Computed values

At the r²SCAN level, a neutral O vacancy in NbO (Pm-3m) (24-atom cell, O-rich) shows a defect formation energy of 6.32 eV.
According to HSEsol, the (11-20) face of sodium ytterbium sulfide (NaYbS2) (R-3m, rhombohedral) (film 3.9 angstroms in thickness) (remark: 4f levels left out) has an electron affinity χ of 2.48 eV.
According to RPBE, CdI2-type FeBr2 (P-3m1) (remark: doubtful: it includes the strain energy of another functional's geometry) has an E_f of -0.42 eV atom⁻¹. In experiments on it, the formation enthalpy is -57.15 kcal/mol, or -0.8261 eV/atom (298 K).
According to r²SCAN, the (100) face of LaCuAl3 intermetallic (I4mm, tetragonal) (film 10.6 angstroms in thickness) has a calculated bandgap of 0.00 eV.
At the PBE level, the (100) face of In6Al intermetallic (C2/m, monoclinic) (film 5.8 angstroms in thickness) shows a calculated bandgap of 0.00 eV.
At the PBE level, the (11-20) face of Al2PAs (R-3m, rhombohedral) (film 9.1 angstroms in thickness) shows a density of states within about 0.2 eV of the Fermi energy of 0.350 states/eV per atom.
At the PBEsol level, a neutral Sc-on-Ge antisite in ScAuGe (P63mc) (36-atom cell, from the pure elements) shows a defect formation energy of 1.97 eV.
According to SCAN, a neutral O interstitial in ferroelectric LiTaO3 (R3c) (40-atom cell, from the pure elements) (remark: doubtful: it includes the strain energy of another functional's geometry) has a defect formation energy of 1.79 eV.
According to LDA, L12 PtFe3 has a net magnetic moment μ of 1.84 Bohr magnetons per atom. As measured, Fe0.75Pt0.25 (alloy, Fm-3m) has a saturation moment per atom of 2.2 μB (magnetization).
According to PBEsol, ZrSnGeSiO8 (I-4) has a density ρ of 5.992 g/cm^3, a mean nearest-neighbour (NN) spacing of 1.788 Å, a lattice constant a of 4.772 Å, a lattice parameter c of 10.68 Å, an avg. distance from Zr to its 8 NNs of 2.194 Å and an avg. distance from Sn to its 8 NNs of 2.213 Å.
According to PBE, lithium gold oxide (LiAuO) (I4/mmm, tetragonal) has a mean atomic volume of 13.8 Å^3/atom.
According to PBE+D3(BJ), a sheet of Zr3S4Se2 (C2/m) (2 layers) has an electron affinity χ of 5.30 eV.
At the PBEsol level, SnGeSi2O8 (Imm2) (remark: doubtful: the cell and its end members may not have kept one structure) shows a mixing energy relative to GeSiO4 and SnSiO4 in the I41md structure of 22.58 meV atom⁻¹.
According to PET-OMAD-S+D3(BJ) (machine-learned potential), Al2In2AsSb3 (Cmm2) has a mixing energy relative to Al4AsSb3 and In4AsSb3 in the P-43m structure of 6.422 meV atom⁻¹.
At the SCC-DFTB (tight binding) level, Ag (R-3m, rhombohedral) shows a density of states within about 0.2 eV of the Fermi energy of 0.344 states/eV per atom and a ⟨vF⟩ of 11.24 10⁵ m/s.
According to r²SCAN, a (001) film of TiSe (about 9 Å thick, with B for the outermost Se) has a density of states within about 0.2 eV of the Fermi energy of 0.514 states/eV per atom, a spin polarization around the Fermi energy of 31.20 % and a largest on-site spin moment of 0.787 Bohr magnetons.
At the PBE level, the (0001) face of D019 GaFe3 (film 4.1 angstroms in thickness) shows a net magnetic moment μ of 1.77 Bohr magnetons per atom.
At the PBE level, substitutional Sb on the Se site in sodium copper selenide (NaCuSe) (Cmme, orthorhombic) (biaxial ε∥ = +0.8% on (110), 12.5% Sb) shows a lattice constant a of 5.845 Å, a cell length b of 5.853 Å, a lattice parameter c of 6.953 Å, a mean distance between the dopant and its 4 nearest neighbours of 2.607 Å and a relative variation of the volume per atom of 1.475 %.
According to HSE06@PBE, Mg2SSe (R3m, rhombohedral) has a calculated smallest direct gap of 3.545 eV.
At the r²SCAN level, substitutional Fe on the Pt site in half-Heusler PtScSb (F-43m, cubic) (site fraction 1/8) shows an energy of substitution of 3.03 eV.
At the optB86b-vdW level, substitutional Al on the Rh site in rhodium oxide (RhO2) (P42/mnm, tetragonal) (site fraction 1/8) shows a density of states within about 0.4 eV of the Fermi energy of 0.534 states/eV per atom.
At the PBE level, a neutral Cd vacancy (next to 4 Te) in Cd3SeTe2 (P63mc, hexagonal) (36-atom cell, μi = μi(pure element)) shows a defect formation energy of 2.49 eV.
At the PBE+D3(BJ) level, tetragonal FeTe (P4/nmm) shows an E_f of -0.07 eV atom⁻¹.
According to r2SCAN+D3(BJ), hafnium tin sulfide (HfSnS4) (P2/m, monoclinic) has a mean atomic volume of 22.8 Å^3/atom.